HISS+SOC predicts that a (010) slab of BaAuSbSe3 (space group P2_1/m, no. 11) (thickness t = 8.1 Å) has a calculated min. direct gap of 1.935 eV.
DFT-HSE06 gives a (11-20) slab of CaSnTeO6 (space group P312, no. 149) (thickness t = 7.9 Å) a calculated min. direct gap of 3.150 eV.
DFT-HSE06 gives a (100) slab of AlB2P2As (space group C2, no. 5) (thickness t = 10.3 Å) a calculated min. direct gap of 1.222 eV.
HISS predicts that Li2ZnGeO4 (space group Pmn2_1, no. 31) has a calculated min. direct gap of 6.016 eV and a hole effective mass mh* harmonically averaged over directions of 1.307 mₑ.
DFT (LDA) gives a freestanding sheet of GaAlSeS (space group P3m1, no. 156) (2L) a calculated min. direct gap of 2.066 eV.
DFT-PBEsol predicts that the thallium gold iodide TlAuI6 (space group C2/m, no. 12) has a calculated min. direct gap of 0.875 eV.
DFT-HSE06 gives the (100) surface of BaSrCdAs2 (space group Cmc21) (9.0 Å film) a calculated min. direct gap of 1.091 eV.
DFT-PBEsol predicts that a (100) slab of potassium tin hydride KSnH (space group Ama2, no. 40) (thickness t = 14.0 Å) has a calculated min. direct gap of 0.234 eV.
DFT (LDA) gives Ga3PAsSb (space group Cmc21) a calculated min. direct gap of 0.299 eV.
DFT-HSE06 predicts that Al2SiS (space group I-42d, no. 122) has a calculated min. direct gap of 2.146 eV and a hole effective mass mh* harmonically averaged over directions of 0.580 mₑ.
DFT-HSE06 gives the (110) surface of Cd3HgO4 (space group Pmn21) (9.6 Å film) a calculated min. direct gap of 1.534 eV.
r2SCAN+D4 predicts that Ga6Te4SeS (space group Cm, no. 8) has a calculated min. direct gap of 1.358 eV.
mBEEF gives a (110) slab of CsIF (space group I4/mmm, no. 139) (thickness t = 12.3 Å) a calculated min. direct gap of 2.817 eV.
DFT-PBEsol gives a (100) slab of MgCd2SSe2 (space group Imm2, no. 44) (thickness t = 12.6 Å) a calculated min. direct gap of 1.712 eV.
As measured, bulk SrTe (Fm-3m) has a smallest direct gap of 3.6 eV (optical spectroscopy). PBEsol+D3(BJ) gives a (10-10) slab of strontium telluride SrTe (space group P6_3/mmc, no. 194) (thickness t = 15.9 Å) a calculated min. direct gap of 1.649 eV.
vdW-DF3-opt1 gives a (010) slab of CaBiO2Cl (space group P2_1/m, no. 11) (thickness t = 8.2 Å) a calculated min. direct gap of 3.287 eV.
DFT-HSE06 gives a (100) slab of AuAsO4 (space group I-4, no. 82) (thickness t = 6.0 Å) a calculated min. direct gap of 3.470 eV.
DFT-HSE06 predicts that a (001) slab of SnGeO4 (space group Pmmm, no. 47) (thickness t = 9.8 Å) has a calculated min. direct gap of 2.667 eV.
HSE03+SOC predicts that a (11-20) slab of GaAl3N3As (space group P3m1, no. 156) (thickness t = 6.5 Å) has a calculated min. direct gap of 1.401 eV.
DFT-HSE06 predicts that a (100) slab of zirconium sulfide ZrS2 (space group P2_1/m, no. 11) (thickness t = 14.4 Å) has a calculated min. direct gap of 2.048 eV.
DFT-PBEsol gives a (010) slab of artroeite (H2PbAlO2F3) (thickness t = 11.6 Å) (remark: doubtful) a calculated min. direct gap of 4.280 eV.
HISS gives the strontium gold nitride Sr2AuN (space group R-3m, no. 166) a calculated min. direct gap of 1.342 eV.
DFT-HSE06 predicts that the potassium sulfide K2S3 (space group Cmc2_1, no. 36) has a calculated min. direct gap of 2.557 eV.
DFT-HSE06 predicts that a (100) slab of LuHOSe (space group P2_1/m, no. 11) (thickness t = 10.1 Å) has a calculated min. direct gap of 3.635 eV.